Q: What does hybrid DFT (HSE06) give for nickel-site bismuth in orthorhombic H₂NiC₂N₄ (Pnnm) (1 in 4) (remark: doubtful)?
A: The calculated width of the largest electronic gap close to EF is 1.085 eV.

Task: estimate the BEEF-vdW result for trigonal Sc₃GaCN (P-3m1).
Answer: near-Fermi-level density of states (DOS, window half-width ≈ 0.4 eV) 0.605 states/eV per atom

Q: What does DFT (r2SCAN) give for a neutral indium vacancy defect (site 2 of 4) in monoclinic In₆N₂P₃As (Cm) (36-atom cell) (remark: doubtful: the moment doesn't fit the electron count, so bands are partly filled on this k-mesh)?
A: The calculated E_LUMO − E_HOMO is 0.000 eV.

Task: estimate the MVS result for nickel-site platinum (next to 12 Ni) in cubic Ni₇Sn (Fm-3m) (1 in 28).
Answer: near-Fermi-level density of states (DOS, window half-width ≈ 0.4 eV) 1.093 states/eV per atom, spin polarization near the Fermi level -68.30 % and highest spin moment of any atom 0.815 μB

Task: estimate the DFT (PBEsol) result for monoclinic Ga₂BP₃(010) (Cm) (16.3 Å film).
Answer: γ_surf 0.93 J/m2

Q: What does DFT (r2SCAN) give for tetragonal SrSiAs₂ (I-42d)?
A: The enthalpy of formation is -0.75 eV atom⁻¹.

Task: estimate the HSE12s result for trigonal KCdBiCl₆(11-20) (P312) (3.5 Å film).
Answer: E_vac − E_VBM 7.93 eV

Task: estimate the MS0 result for cubic TaPdCu₄ (F-43m).
Answer: near-Fermi-level density of states (DOS, window half-width ≈ 0.4 eV) 0.451 states/eV per atom

Q: What does DFT-LDA give for hexagonal Zr₆IrBiSb (P-6) (remark: doubtful: it includes the strain energy of another functional's geometry)?
A: The enthalpy of formation is -0.63 eV atom⁻¹.

Task: estimate the DFT (r2SCAN) result for a neutral interstitial oxygen atom in triclinic Ca₃Au₈Sn₃ (P-1) (28-atom cell).
Answer: near-Fermi-level density of states (DOS, window half-width ≈ 0.4 eV) 0.339 states/eV per atom

Q: What does PET-OMat-S (machine-learned potential) give for orthorhombic Ta₆Mo₂W₃Co (Immm)?
A: The bulk modulus K is 226 GPa.

Q: What does rMS-RPBEl give for the (110) surface of RbAlO2 (I-42d) (15.8 Å film) (remark: doubtful: it includes the strain energy of another functional's geometry)?
A: The γ_surf is 0.99 J/m2.

Q: What does hybrid DFT (HSE06) give for a neutral iron vacancy defect in filled skutterudite ThFe₄P₁₂ (34-atom cell, from the pure elements) (remark: doubtful: it includes the strain energy of another functional's geometry)?
A: The E_f is 4.82 eV.

Task: estimate the PET-MAD-S 1.6 (machine-learned potential) result for hexagonal CaCdPH (P6₃mc).
Answer: C44 38.18 GPa, polycrystalline Poisson's ratio ν (Hill average) 0.220, polycrystalline longitudinal sound velocity 4.974 km/s, transverse sound velocity vt of the polycrystalline aggregate 2.979 km/s and ΘD (elastic) 367.7 K

Task: estimate the DFT (PBEsol) result for cubic NpS (Fm-3m).
Answer: near-Fermi-level density of states (DOS, window half-width ≈ 0.4 eV) 2.818 states/eV per atom, spin polarization near the Fermi level 78.53 % and highest spin moment of any atom 3.257 μB
When NpS (Fm-3m) is measured, the ordered moment is 0.9 μB (for Np).

Q: What does PET-OMAD-S (machine-learned potential) give for orthorhombic BaMg₂Au (Cmcm)?
A: The softest optical mode frequency at q = 0 (negative if unstable) is 48.22 cm-1.

Task: estimate the hybrid DFT (HSE06) result for orthorhombic V₅Co (Cmmm).
Answer: calculated band-gap energy 0.00 eV

Q: What does hybrid DFT (HSE06) give for trigonal SrCu₂Se₂(11-20) (P-3m1) (8.2 Å film)?
A: The γ_surf is 0.40 J/m2.

Task: estimate the hybrid DFT (HSE06) result for tetragonal AcZnAsO(101) (P4/nmm) (7.6 Å film).
Answer: E_vac − E_VBM 4.55 eV

Q: What does DFT (r2SCAN) give for a neutral zirconium vacancy defect in rhombohedral BaZrP₂ (R-3m) (28-atom cell, from the pure elements)?
A: The E_f is 7.68 eV.

Q: What does hybrid DFT (HSE06) give for monoclinic TlHfS₂F(010) (P2₁/m) (5.5 Å film)?
A: The electron affinity χ is 3.92 eV.

Task: estimate the PET-MAD-S 1.6+D3(BJ) (machine-learned potential) result for monoclinic Y₄N₂S₂Se (C2/m).
Answer: GH 44.52 GPa, modulus of elasticity (Hill average) 111.2 GPa, polycrystalline Poisson's ratio ν (Hill average) 0.249, polycrystalline longitudinal sound velocity 5.452 km/s, transverse sound velocity vt of the polycrystalline aggregate 3.151 km/s and ΘD (elastic) 373.5 K

Q: What does DFT (PBEsol) give for iron-site cadmium (next to 8 Fe) in cubic Fe₃Al (Fm-3m) (1 in 24)?
A: The near-Fermi-level density of states (DOS, window half-width ≈ 0.4 eV) is 0.999 states/eV per atom, the spin polarization near the Fermi level is -29.67 % and the highest spin moment of any atom is 2.414 μB.

Task: estimate the DFT-LDA result for the (100) surface of BaZn2AsSb (P4/nmm) (7.3 Å film).
Answer: near-Fermi-level density of states (DOS, window half-width ≈ 0.2 eV) 0.426 states/eV per atom

Q: What does DFT (PBEsol) give for hexagonal Ba₅Ga₂Al₃Sn (P-6m2)?
A: The bulk modulus K is 35 GPa.

Q: What does MS1 give for monoclinic Ba₄Ca₅Se₃Te₆ (C2) (remark: doubtful: it includes the strain energy of another functional's geometry)?
A: The enthalpy of formation is -1.89 eV atom⁻¹.

Task: estimate the DFT (PBEsol) result for tetragonal ThPt₂(001) (I4/mmm) (21.5 Å film).
Answer: near-Fermi-level density of states (DOS, window half-width ≈ 0.2 eV) 0.325 states/eV per atom

Task: estimate the AK13 result for cubic Cs₂CdNiF₆ (Fm-3m) (remark: not the ground state).
Answer: highest spin moment of any atom 1.771 μB

Task: estimate the SevenNet-0 (machine-learned potential) result for tetragonal CuAgMnSiS₄ (I-4).
Answer: bulk modulus K 64 GPa

Task: estimate the DFT (r2SCAN) result for Ga2AlN3 (Pm).
Answer: length of lattice vector a 5.458 Å, lattice constant b 3.150 Å and c 7.718 Å

Task: estimate the hybrid DFT (HSE06) result for neutral yttrium on the palladium site (site 4 of 4) in tetragonal Y₂TaPd₉ (P4/mmm) (24-atom cell).
Answer: near-Fermi-level density of states (DOS, window half-width ≈ 0.4 eV) 0.320 states/eV per atom

Q: What does DFT (r2SCAN) give for orthorhombic Mo₄RuRh₇Co₄ (Fmm2) (remark: doubtful: it includes the strain energy of another functional's geometry)?
A: The enthalpy of formation is -0.02 eV atom⁻¹.